Q: What does PBEsol give for Rh2NiInB in P4/mmm?
A: The modulus of rigidity (Hill average) is 91.14 GPa, the Young's modulus (Voigt–Reuss–Hill average) is 238.9 GPa, the c<sub>11</sub> is 402.3 GPa, the c<sub>12</sub> is 128.1 GPa, the c<sub>13</sub> is 119.5 GPa and the c<sub>33</sub> is 356.0 GPa.

Q: What does PET-OMat-S (machine-learned potential) give for Ta4PtNi in P4/mcc?
A: The modulus of rigidity (Hill average) is 86.76 GPa, the Young's modulus (Voigt–Reuss–Hill average) is 229.9 GPa, the c<sub>11</sub> is 327.4 GPa, the c<sub>12</sub> is 183.4 GPa, the c<sub>13</sub> is 131.2 GPa and the c<sub>33</sub> is 425.8 GPa.

Task: estimate the PBEsol result for Cd3Hg3SeTe5 in P3m1.
Answer: modulus of rigidity (Hill average) 13.23 GPa, Young's modulus (Voigt–Reuss–Hill average) 35.94 GPa, c<sub>11</sub> 60.83 GPa, c<sub>12</sub> 36.35 GPa and c<sub>13</sub> 28.66 GPa

Task: estimate the HSE06 result for Cd2HgS3 in Cmc21.
Answer: modulus of rigidity (Hill average) 18.34 GPa, Young's modulus (Voigt–Reuss–Hill average) 49.87 GPa, Poisson's ratio ν<sub>H</sub> in the Hill approximation 0.360, longitudinal wave velocity of the polycrystalline aggregate 3.856 km/s, polycrystalline transverse sound velocity 1.806 km/s and θ<sub>D</sub> from elastic constants 205.2 K

Q: What does PET-OMat-S (machine-learned potential) give for YScCSe in P6<sub>3</sub>mc, hexagonal?
A: The modulus of rigidity (Hill average) is 70.56 GPa, the Young's modulus (Voigt–Reuss–Hill average) is 172.4 GPa, the c<sub>11</sub> is 191.3 GPa, the c<sub>12</sub> is 57.11 GPa, the c<sub>13</sub> is 55.80 GPa and the c<sub>33</sub> is 211.1 GPa.

Q: What does MACE-MPA-0 (machine-learned potential) give for SrPt<sub>2</sub>Ge in P6<sub>3</sub>/mmc, hexagonal?
A: The modulus of rigidity (Hill average) is 34.66 GPa, the Young's modulus (Voigt–Reuss–Hill average) is 90.80 GPa, the c<sub>11</sub> is 165.3 GPa, the c<sub>12</sub> is 85.68 GPa, the c<sub>13</sub> is 39.72 GPa and the c<sub>33</sub> is 99.43 GPa.

Q: What does EAM (force field) give for Fe<sub>3</sub>PtNi<sub>2</sub> in Cmmm, orthorhombic?
A: The modulus of rigidity (Hill average) is 45.26 GPa, the Young's modulus (Voigt–Reuss–Hill average) is 124.0 GPa, the Poisson's ratio ν<sub>H</sub> in the Hill approximation is 0.370, the longitudinal wave velocity of the polycrystalline aggregate is 4.370 km/s, the polycrystalline transverse sound velocity is 1.983 km/s and the θ<sub>D</sub> from elastic constants is 294.5 K.

Task: estimate the PBEsol result for Mg<sub>2</sub>FeTaO<sub>6</sub> in R3, rhombohedral (remark: not the ground state).
Answer: modulus of rigidity (Hill average) 75.50 GPa, Young's modulus (Voigt–Reuss–Hill average) 196.6 GPa, c<sub>11</sub> 295.7 GPa and c<sub>12</sub> 128.3 GPa

Q: What does PBEsol give for Ba<sub>3</sub>Sr<sub>3</sub>SnGeO<sub>2</sub> in R-3m, rhombohedral?
A: The modulus of rigidity (Hill average) is 33.39 GPa, the Young's modulus (Voigt–Reuss–Hill average) is 80.45 GPa, the c<sub>11</sub> is 90.52 GPa, the c<sub>12</sub> is 22.84 GPa, the c<sub>13</sub> is 23.39 GPa and the c<sub>33</sub> is 88.37 GPa.

Task: estimate the EAM (force field) result for Zr<sub>4</sub>CoPd in P4/mcc, tetragonal.
Answer: modulus of rigidity (Hill average) 24.14 GPa, Young's modulus (Voigt–Reuss–Hill average) 68.11 GPa, c<sub>11</sub> 146.4 GPa, c<sub>12</sub> 134.0 GPa, c<sub>13</sub> 104.9 GPa and c<sub>33</sub> 166.1 GPa

Q: What does PET-OMat-S (machine-learned potential) give for InGa<sub>5</sub>Al<sub>2</sub>P<sub>2</sub>As<sub>6</sub> in Fmm2, orthorhombic?
A: The modulus of rigidity (Hill average) is 37.66 GPa, the Young's modulus (Voigt–Reuss–Hill average) is 94.15 GPa, the max. Γ phonon freq. (computed cell) is 393.0 1/cm, the E<sub>mix</sub> (ref. In<sub>3</sub>AlPAs<sub>3</sub> and Ga<sub>3</sub>AlPAs<sub>3</sub>, both Pmm2) is 6.936 meV/atom, the Poisson's ratio ν<sub>H</sub> in the Hill approximation is 0.250 and the hardness (Vickers, empirical estimate) is 5.687 GPa.

Task: estimate the PET-MAD-S 1.6 (machine-learned potential) result for RbLiH<sub>2</sub>Br<sub>2</sub>Cl<sub>2</sub> in C2, monoclinic.
Answer: modulus of rigidity (Hill average) 6.61 GPa, Young's modulus (Voigt–Reuss–Hill average) 16.85 GPa, max. Γ phonon freq. (computed cell) 1480 1/cm, E<sub>mix</sub> (ref. RbLiH<sub>2</sub>Cl<sub>4</sub> and RbLiH<sub>2</sub>Br<sub>4</sub>, both I222) -3.557 meV/atom, Poisson's ratio ν<sub>H</sub> in the Hill approximation 0.274 and longitudinal wave velocity of the polycrystalline aggregate 2.832 km/s

Q: What does PET-OMat-S (machine-learned potential) give for Ti<sub>6</sub>Sn<sub>2</sub>Pt in P-62m, hexagonal?
A: The modulus of rigidity (Hill average) is 47.42 GPa, the Young's modulus (Voigt–Reuss–Hill average) is 125.5 GPa, the c<sub>11</sub> is 190.8 GPa, the c<sub>12</sub> is 93.84 GPa, the c<sub>13</sub> is 97.49 GPa and the c<sub>33</sub> is 128.1 GPa.

Q: What does r2SCAN give for Be<sub>2</sub>Si<sub>2</sub>AsP<sub>3</sub> in Pm, monoclinic?
A: The modulus of rigidity (Hill average) is 70.19 GPa, the Young's modulus (Voigt–Reuss–Hill average) is 168.3 GPa, the E<sub>mix</sub> (ref. BeSiP<sub>2</sub> and BeSiAs<sub>2</sub>, both Pmn21) is 6.758 meV/atom, the Poisson's ratio ν<sub>H</sub> in the Hill approximation is 0.199, the longitudinal wave velocity of the polycrystalline aggregate is 8.003 km/s and the polycrystalline transverse sound velocity is 4.907 km/s.

Q: What does PET-MAD-S 1.6+D3(BJ) (machine-learned potential) give for ScSbS<sub>3</sub> in P2<sub>1</sub>/m, monoclinic?
A: The modulus of rigidity (Hill average) is 19.31 GPa, the Young's modulus (Voigt–Reuss–Hill average) is 49.20 GPa and the Poisson's ratio ν<sub>H</sub> in the Hill approximation is 0.274.

Q: What does PBEsol give for Ag<sub>3</sub>AuIn<sub>4</sub>O<sub>8</sub> in R-3m, rhombohedral?
A: The modulus of rigidity (Hill average) is 33.34 GPa, the Young's modulus (Voigt–Reuss–Hill average) is 91.92 GPa, the c<sub>11</sub> is 171.4 GPa, the c<sub>12</sub> is 74.65 GPa, the c<sub>13</sub> is 94.56 GPa and the c<sub>33</sub> is 320.3 GPa.

Task: estimate the PBEsol result for AgAsO<sub>2</sub> in C2, monoclinic.
Answer: modulus of rigidity (Hill average) 17.09 GPa, Young's modulus (Voigt–Reuss–Hill average) 46.06 GPa, Poisson's ratio ν<sub>H</sub> in the Hill approximation 0.347, polycrystalline transverse sound velocity 1.763 km/s and θ<sub>D</sub> from elastic constants 233.1 K

Q: What does MACE-MPA-0 (machine-learned potential) give for K<sub>2</sub>Na<sub>2</sub>PdPtAs<sub>4</sub> in C2/m, monoclinic?
A: The modulus of rigidity (Hill average) is 10.85 GPa, the Young's modulus (Voigt–Reuss–Hill average) is 28.52 GPa, the max. Γ phonon freq. (computed cell) is 236.3 1/cm, the E<sub>mix</sub> (ref. KNaPdAs<sub>2</sub> and KNaPtAs<sub>2</sub>, both Cmcm) is -2.168 meV/atom, the Poisson's ratio ν<sub>H</sub> in the Hill approximation is 0.314 and the longitudinal wave velocity of the polycrystalline aggregate is 2.890 km/s.

Q: What does PET-OMat-S (machine-learned potential) give for MoRu<sub>2</sub>Co in P-6m2, hexagonal?
A: The modulus of rigidity (Hill average) is 110.7 GPa, the Young's modulus (Voigt–Reuss–Hill average) is 285.7 GPa, the c<sub>11</sub> is 371.7 GPa, the c<sub>12</sub> is 163.7 GPa, the c<sub>13</sub> is 142.1 GPa and the c<sub>33</sub> is 404.1 GPa.

Q: What does PET-OMat-S (machine-learned potential) give for CaMnF<sub>6</sub> in Fm-3m, cubic?
A: The modulus of rigidity (Hill average) is 26.35 GPa, the Young's modulus (Voigt–Reuss–Hill average) is 68.89 GPa, the c<sub>11</sub> is 153.9 GPa, the c<sub>12</sub> is 12.46 GPa, the c<sub>44</sub> is 11.60 GPa and the Poisson's ratio ν<sub>H</sub> in the Hill approximation is 0.307.

Measurements on GaN (P63mc) find a shear modulus of 123 GPa (isotropic average of measured elastic constants) and a Young's modulus of 295 GPa (nanoindentation).
Q: What does r²SCAN+rVV10 give for GaN (gallium(III) nitride) in P-6m2, hexagonal?
A: The modulus of rigidity (Hill average) is 49.93 GPa, the Young's modulus (Voigt–Reuss–Hill average) is 129.0 GPa, the c<sub>11</sub> is 433.0 GPa, the c<sub>12</sub> is 246.3 GPa, the c<sub>13</sub> is 26.81 GPa and the c<sub>33</sub> is 40.11 GPa.

Task: estimate the Stillinger-Weber (force field) result for Zn<sub>2</sub>SeTe in I-42m, tetragonal.
Answer: modulus of rigidity (Hill average) 30.19 GPa, Young's modulus (Voigt–Reuss–Hill average) 79.43 GPa, c<sub>11</sub> 104.8 GPa, c<sub>12</sub> 58.61 GPa, c<sub>13</sub> 55.07 GPa and c<sub>33</sub> 99.83 GPa

Q: What does PBEsol give for Cd<sub>3</sub>Hg<sub>2</sub>S<sub>3</sub>Se<sub>2</sub> in C2, monoclinic?
A: The modulus of rigidity (Hill average) is 16.07 GPa, the Young's modulus (Voigt–Reuss–Hill average) is 44.08 GPa, the Poisson's ratio ν<sub>H</sub> in the Hill approximation is 0.371, the longitudinal wave velocity of the polycrystalline aggregate is 3.535 km/s, the polycrystalline transverse sound velocity is 1.601 km/s and the θ<sub>D</sub> from elastic constants is 180.8 K.

Q: What does MACE-MPA-0 (machine-learned potential) give for Nb<sub>6</sub>Ta<sub>4</sub>MoTi in Imm2, orthorhombic?
A: The modulus of rigidity (Hill average) is 24.23 GPa, the Young's modulus (Voigt–Reuss–Hill average) is 69.50 GPa, the max. Γ phonon freq. (computed cell) is 197.3 1/cm, the E<sub>mix</sub> (ref. Nb<sub>6</sub>Mo<sub>5</sub>Ti and Nb<sub>6</sub>Ta<sub>5</sub>Ti, both Immm) is 1.367 meV/atom, the Poisson's ratio ν<sub>H</sub> in the Hill approximation is 0.434 and the longitudinal wave velocity of the polycrystalline aggregate is 4.337 km/s.

Task: estimate the PET-MAD-S 1.6 (machine-learned potential) result for Pd<sub>4</sub>CuSn in C2/m, monoclinic.
Answer: modulus of rigidity (Hill average) 38.36 GPa, Young's modulus (Voigt–Reuss–Hill average) 105.3 GPa, Poisson's ratio ν<sub>H</sub> in the Hill approximation 0.373, longitudinal wave velocity of the polycrystalline aggregate 4.154 km/s, polycrystalline transverse sound velocity 1.869 km/s and θ<sub>D</sub> from elastic constants 252.7 K

Q: What does SevenNet-0 (machine-learned potential) give for Au<sub>4</sub>InSb<sub>3</sub>O<sub>8</sub> in R-3m, rhombohedral?
A: The modulus of rigidity (Hill average) is 12.57 GPa, the Young's modulus (Voigt–Reuss–Hill average) is 35.78 GPa, the c<sub>11</sub> is 89.07 GPa, the c<sub>12</sub> is 46.04 GPa, the c<sub>13</sub> is 81.48 GPa and the c<sub>33</sub> is 206.4 GPa.

Q: What does PET-MAD-S 1.6 (machine-learned potential) give for BaSrZnP2 in Cmc2_1?
A: The modulus of rigidity (Hill average) is 28.74 GPa, the Young's modulus (Voigt–Reuss–Hill average) is 71.71 GPa, the Poisson's ratio ν<sub>H</sub> in the Hill approximation is 0.247, the longitudinal wave velocity of the polycrystalline aggregate is 4.424 km/s, the polycrystalline transverse sound velocity is 2.563 km/s and the θ<sub>D</sub> from elastic constants is 283.2 K.

Q: What does PET-OMAD-S (machine-learned potential) give for TiPd<sub>7</sub> in I4/mmm, tetragonal?
A: The modulus of rigidity (Hill average) is 66.65 GPa, the Young's modulus (Voigt–Reuss–Hill average) is 179.3 GPa, the c<sub>11</sub> is 245.8 GPa, the c<sub>12</sub> is 162.3 GPa, the c<sub>13</sub> is 167.6 GPa and the c<sub>33</sub> is 249.8 GPa.

Q: What does PET-OMat-S (machine-learned potential) give for Ca<sub>2</sub>SnTe<sub>3</sub> in P-3m1, trigonal?
A: The modulus of rigidity (Hill average) is 23.03 GPa, the Young's modulus (Voigt–Reuss–Hill average) is 57.32 GPa, the c<sub>11</sub> is 64.63 GPa, the c<sub>12</sub> is 18.74 GPa, the c<sub>13</sub> is 26.93 GPa and the c<sub>33</sub> is 62.09 GPa.

Task: estimate the PBEsol result for SrB<sub>2</sub>C<sub>2</sub> in I4/mcm, tetragonal.
Answer: modulus of rigidity (Hill average) 96.65 GPa, Young's modulus (Voigt–Reuss–Hill average) 233.9 GPa, c<sub>11</sub> 384.1 GPa, c<sub>12</sub> 196.6 GPa and c<sub>13</sub> 25.36 GPa

Task: estimate the PET-OMat-S (machine-learned potential) result for Ti<sub>5</sub>TaIn<sub>4</sub> in P4/mmm, tetragonal.
Answer: modulus of rigidity (Hill average) 39.73 GPa, Young's modulus (Voigt–Reuss–Hill average) 104.9 GPa, c<sub>11</sub> 159.4 GPa, c<sub>12</sub> 42.13 GPa, c<sub>13</sub> 86.91 GPa and c<sub>33</sub> 126.0 GPa

Task: estimate the PBEsol result for SrFeRuO<sub>6</sub> in P312, trigonal (remark: doubtful).
Answer: modulus of rigidity (Hill average) 44.16 GPa, Young's modulus (Voigt–Reuss–Hill average) 116.4 GPa, maximum local spin moment 1.732 Bohr magnetons, E<sub>mix</sub> (ref. SrRu<sub>2</sub>O<sub>6</sub> and SrFe<sub>2</sub>O<sub>6</sub>, both P-31m) -28.80 meV/atom, Poisson's ratio ν<sub>H</sub> in the Hill approximation 0.319 and longitudinal wave velocity of the polycrystalline aggregate 5.820 km/s